compound & space group & system & experiment & method & result \\
\hline
SiNF & Pca21 & - & - & r2SCAN & mean atomic volume 12 Å^3/atom \\
AlPO4 (aluminum phosphate) & P32 & - & AlPO4 (P3221): volume = 12.88 Å³/atom (298 K, diffraction) & r2SCAN & mean atomic volume 13 Å^3/atom \\
Mo3MnN2 & Imm2 & - & - & r2SCAN & site magnetic moment (max.) 3.04 μB; saturation magnetization 0.48 T; absolute value of the spin polarization at E_F 36 %; E(lowest non-FM order) − E(FM) 6 meV per magnetic atom \\
FeNb2C & R-3m & - & - & r2SCAN & shear elastic modulus 70 GPa; Young modulus 185 GPa \\
SnCoNiCuS4 & P1 & - & - & r2SCAN+rVV10 & formation energy -0.4 eV atom⁻¹ \\
Ni2La4SrN5 & I4/mmm & - & - & r2SCAN & crystallographic density D_x 6.56 g/cm^3; energy relative to competing phases 36 meV per atom; atomization energy per atom 5.39 eV atom⁻¹; N(E_F) 0.35 per eV per atom \\
Zr2LiS3 & C2/m & non-spin-polarized & - & r2SCAN & crystallographic density D_x 4.51 g/cm^3; atomization energy per atom 5.36 eV atom⁻¹; N(E_F) 0.17 per eV per atom \\
SnOS & I4/m & - & - & r2SCAN+rVV10 & calculated smallest valence-to-conduction band separation at the same k-point 0.98 eV \\
InYBa3Sb4 & C2 & - & - & r2SCAN & crystallographic density D_x 5.03 g/cm^3; energy relative to competing phases 79 meV per atom; atomization energy per atom 3.64 eV atom⁻¹ \\
Zn2OS & P41212 & - & - & r2SCAN+rVV10 & formation energy -1.2 eV atom⁻¹ \\
MoSc2O6 & Pbcn & - & - & r2SCAN & formation energy -3.1 eV atom⁻¹ \\
PtNi & Pmma & (211) surface & - & r2SCAN & work function 5.1 eV \\